ZrTaSn2Se8 (P2/m), sheet, 2 layers
functional: r2SCAN+D3(BJ)
remark: doubtful: the cells may differ in a second way, such as a distortion that only some of them made, so their differences needn't come from the stated change
work function φ: 5.57 eV

Cl₂OPt₂ (I4₁/amd)
functional: LAK
remark: doubtful: it includes the strain energy of another functional's geometry
E_form: -0.64 eV atom⁻¹

PtSe₄V, two-dimensional crystal
functional: MS2
maximum local spin moment: 1.245 μ_B

AuCuO₂ (I4₁22), Au-site Sn (Sn_Au), 1 of 8 replaced
functional: r2SCAN
substitution energy: -2.15 eV

SrTcO3 (Imma), neutral O vacancy (5-fold site), 30-atom cell, from the pure elements
functional: r2SCAN+D3(BJ)
defect formation energy: 4.18 eV

1T-SiTe2 (P-3m1), Na substituting for Si, 1 in 9
functional: PET-OMAD-S (machine-learned potential)
remark: doubtful: it includes the strain energy of another functional's geometry
substitution energy: 0.49 eV

CaLa₂Se₄ (P2/m), Ca-site Ag (Ag_Ca), 1 of 4 replaced
functional: r2SCAN
substitution energy: 5.27 eV

HfPtSi₂ (Pmn2₁)
functional: PET-OMat-S (machine-learned potential)
E_form: -0.62 eV atom⁻¹

La2AgAl7 (P4mm), Pb substituting for Al (site 4 of 5), 1 in 28
functional: PBEsol
density of states within about 0.4 eV of the Fermi energy: 0.414 states/eV per atom

Au₇Pd₄(100) surface (P1̄), slab thickness = 9.6 Å
functional: r2SCAN
density of states within about 0.2 eV of the Fermi energy: 0.421 states/eV per atom

BiIn(101) surface (P4/nmm), slab thickness = 13.8 Å
functional: vdW-DF3-opt1
remark: doubtful
density of states within about 0.2 eV of the Fermi energy: 0.364 states/eV per atom

Ag₄Mn₃Te₈ (R3̄m), Mn-site Cr (Cr_Mn), 1 of 6 replaced
functional: HISS
net spin magnetization integrated over the cell: 20.91 μ_B
maximum local spin moment: 4.460 μ_B

GeP₆Si₂Zn₃ (C2)
functional: MACE-MPA-0 (machine-learned potential)
polycrystalline shear modulus in the Voigt-Reuss-Hill approximation: 37.77 GPa
Hill-averaged Young's modulus: 98.19 GPa
ω_max(Γ) of the simulation cell: 413.9 cm^-1
enthalpy of mixing ΔH_mix from the P4̄m2 end members ZnGeP₂ and ZnSiP₂: -3.105 meV per atom
polycrystalline Poisson's ratio ν (Hill average): 0.300
longitudinal acoustic velocity (polycrystalline average): 6.105 km s⁻¹

Co4NiCu (P3m1), (11-20) surface, 4.9 Å film
functional: r2SCAN
surface energy per unit area: 2.41 J/m2

Mn₈NbRu₃ (P3m1), neutral Ru antisite on the Mn site (Ru_Mn) (site 2 of 4), vs. pure elements, 36 atoms/cell
functional: SevenNet-l3i5 (machine-learned potential)
defect formation energy: 0.55 eV

BiIMgSr (R3̄m), two-dimensional crystal, layer number N = 1
functional: SevenNet-0+D3(BJ) (machine-learned potential)
energy of cleavage: 0.18 J/m2

C₂TiW (P31m), Ti-site Nb (Nb_Ti) (3-fold site), 1 of 9 replaced
functional: PBEsol+DMFT
largest local d moment surviving at long times in the paramagnet: 0.157 μ_B
largest equal-time local magnetic moment of any d shell: 1.663 μ_B

IrSiSr(100) surface (P4/nmm), slab thickness = 6.1 Å
functional: MACE-MPA-0 (machine-learned potential)
surface energy per unit area: 1.00 J/m2

Bi₃SSc₆Te₂ (C2/m)
functional: HISS+SOC
V/N: 24.5 Å3/atom

K₂NbO₆Ta (Cm), Nb-site Ti (Ti_Nb), 1 of 4 replaced
functional: DD-PBE0
remark: doubtful
net spin magnetization integrated over the cell: 1 μ_B

KRuOCl4 (C2/m)
functional: PBEsol+DMFT
largest local d moment surviving at long times in the paramagnet: 1.080 μ_B
largest equal-time local magnetic moment of any d shell: 1.909 μ_B

Nb₅W₃ (P4/mmm), neutral Nb vacancy (V_Nb) (site 1 of 3), niobium-rich, 32 atoms/cell
functional: PBEsol
defect formation energy: 4.92 eV

chalcopyrite As₂CdSn, Sn-site Zr (Zr_Sn), 12.5% Zr doping
functional: B3LYP
computed largest gap near E_F: 0.909 eV
computed occupied-unoccupied gap: 0.909 eV
experiment: undoped As2CdSn (I-42d): band gap = 0.26 eV

kotulskite (PdTe) (P6₃/mmc), Pd-site Nb (Nb_Pd), 1 of 16 replaced
functional: HSE06
density of states within about 0.4 eV of the Fermi energy: 0.482 states/eV per atom

Fr₂Te₃Zn₂(010) surface (C2/m), slab thickness = 8.9 Å
functional: HSE06
remark: doubtful: the cells may differ in a second way, such as a distortion that only some of them made, so their differences needn't come from the stated change
computed band gap E_g: 2.47 eV

CaGeO3 (R-3)
functional: LDA
computed band gap E_g: 3.81 eV

C₂GaMgV₄(112̄0) surface (P6̄m2), slab thickness = 7.3 Å
functional: HSEsol
density of states within about 0.2 eV of the Fermi energy: 0.476 states/eV per atom

CdMgS₂ (Pmc2₁), neutral Cd antisite on the Mg site (Cd_Mg), vs. pure elements, 32 atoms/cell
functional: SOGGA
remark: doubtful: it includes the strain energy of another functional's geometry
defect formation energy: 1.49 eV

HfSiO4 (I41/amd), C substituting for Si, 1 in 6
functional: HSE06
unit-cell parameter a: 6.541 Å
lattice constant c: 5.851 Å
mean dopant–neighbour distance over the 4 closest atoms: 1.415 Å
change in cell volume per atom: -2.171 %

Cl₆Cs₂Se (Fm3̄m), neutral interstitial Cs (Csᵢ), calculated in a cell of 36 atoms
functional: r2SCAN
remark: doubtful
net spin magnetization integrated over the cell: 1 μ_B
maximum local spin moment: 0.424 μ_B

BiCa₄OPt (I4mm), neutral O vacancy (V_O), vs. pure elements, 35 atoms/cell
functional: PBEsol
defect formation energy: 5.84 eV

AgCu₆Pt (P4/mmm), neutral Cu vacancy (V_Cu) (next to 4 Ag and 8 Cu), calculated in a cell of 32 atoms
functional: PBEsol
density of states within about 0.4 eV of the Fermi energy: 0.305 states/eV per atom